r2SCAN predicts that rhombohedral HoBiS3 (#161) has a V/N of 26.2 Å³ per atom.

r2SCAN gives tetragonal Tm2MgGe2 (#127) a V/N of 21.3 Å³ per atom.

r²SCANh predicts that ZrW2O8 (P213) has a V/N of 17.6 Å³ per atom. Experiment gives it a volume of 17.44 Å³/atom (diffraction).

PBEsol predicts that orthorhombic La2InN (#63) has a V/N of 23.4 Å³ per atom.

HSE06 predicts that orthorhombic Sc2GaTe (#63) has a V/N of 22.5 Å³ per atom.

r2SCAN predicts that Hg2BeTe3 (Cc) has a V/N of 30.4 Å³ per atom.

r2SCAN predicts that hexagonal Nb4AlC2 (#194) has a V/N of 14.4 Å³ per atom.

HSE06 predicts that CTGS (Ca3Ga3TaSi2O14) has a V/N of 12.4 Å³ per atom. Measurements on Ca3Ga3TaSi2O14 (P321) find a volume of 12.35 Å³/atom (diffraction).

r2SCAN predicts that triclinic RaAs8 (#2) has a V/N of 27.7 Å³ per atom.

r2SCAN predicts that monoclinic Sc3ZrN3 (#12) has a V/N of 13.4 Å³ per atom.

r²SCAN+rVV10 predicts that monoclinic RhSbAs (#14) has a V/N of 19.5 Å³ per atom.

r2SCAN gives triclinic Gd3Y5O12 (#1) a V/N of 15.2 Å³ per atom.

r2SCAN gives MgBeSi2P4 (I-4) a V/N of 18.7 Å³ per atom.

r2SCAN gives orthorhombic La11Ru4Cd9 (#65) a V/N of 27.2 Å³ per atom.

r²SCAN+rVV10 predicts that Er6Ga2Al (Pnma) has a V/N of 24.4 Å³ per atom.

r2SCAN predicts that ThSiO4 (I41/amd) has a V/N of 13.5 Å³ per atom. As measured, it has a volume of 13.39 Å³/atom (diffraction).